First-principles data

Q: What does LDA give for 2H-GaAs?
A: The hole mass (harmonic mean over directions) is 0.081 m_e, the shear modulus (Hill average) is 43.78 GPa, the Young's modulus (Hill average) is 110.2 GPa, the elastic constant C11 is 140.5 GPa and the elastic constant C12 is 50.87 GPa.
When GaAs (F-43m) is measured, the shear modulus is 46.6 GPa and the Young's modulus is 117 GPa. When GaAs (zincblende, F-43m) is measured, the hole mass is 0.45 m_e.

Q: What does r²SCAN give for geikielite (MgTiO3)?
A: The static permittivity is 17.9.
In the lab, it shows a static permittivity of 17.

Task: estimate the GGA-PBEsol result for FeSb (P63/mmc) (remark: not the ground state).
Answer: density 8.827 g/cm³, mean distance to the nearest neighbour 2.534 Å, lattice constant a 3.949 Å, lattice constant c 4.949 Å and mean distance from the Fe site to its 8 nearest neighbours 2.564 Å
Experimentally, it has a density of 8.05 g/cm³ (hexagonal, X-ray diffraction) and a = 4.06, c = 5.13 Å (NiAs type, composition may deviate from nominal).

Q: What does SCC-DFTB (tight binding) give for hexagonal diamond Si (+1% biaxial strain in the (10-10) plane, other dimensions held) (remark: without LO-TO splitting)?
A: The top optical phonon is 504 cm-1.
Experimentally, unstrained Si (4-layer polytype, P63/mmc) has a highest zone-centre phonon of 516 cm⁻¹ (powder, Raman at room temperature).

Q: What does GGA-PBEsol give for Ba2SrSi6N2O12 (P3) (at 3 GPa)?
A: The calculated smallest direct gap is 5.038 eV.

Q: What does PBE+D3(BJ) give for HfPtS2Se2 (Pm) (remark: doubtful)?
A: The mean electronic relative permittivity is 15.24 and the long-wavelength refractive index (mean over directions) is 3.904.

Task: estimate the RPBE result for Cd7S2Se5 (Immm) (Immm order with 43% unlike pairs).
Answer: volume 23.8 Å³/atom

Q: What does GGA-PBEsol give for KInTe2 (I4/mcm)?
A: The hole mass (harmonic mean over directions) is 0.628 m_e.

Task: estimate the r²SCAN result for PbCdSSe (P3m1) (-1% uniaxial strain along [11-20]) (remark: doubtful).
Answer: mean electron mass 0.28 m_e

Task: estimate the GGA-PBEsol result for HfNbTi2O8 (Cm) (-0.8% biaxial strain in the (100) plane).
Answer: volume 12.8 Å³/atom

Task: estimate the GGA-PBEsol result for CdInAlO4 (R3m) (+0.8% biaxial strain in the (11-20) plane).
Answer: energy relative to the unstrained cell 1.077 meV/atom and mean in-plane stress, positive in tension 1.938 GPa

Q: What does PET-MAD-S 1.6 (machine-learned potential) give for SnCdGe2N4 (Cm)?
A: The volume is 13.6 Å³/atom.

Task: estimate the LDA+U result for Mg4ZrSnO8 (P2/m).
Answer: mean electron mass 0.41 m_e

Task: estimate the GGA-PBE result for Nb3Te4 (P63/m).
Answer: volume 26.2 Å³/atom
As measured, it has a volume of 25.69 Å³/atom (diffraction).

Task: estimate the PBE+U result for TlVSi2O6 (C2/c).
Answer: largest spin moment on one atom 1.900 μB

Task: estimate the HSE06@PBE result for B2NP (P-6m2) (at 3 GPa).
Answer: calculated band gap 0.72 eV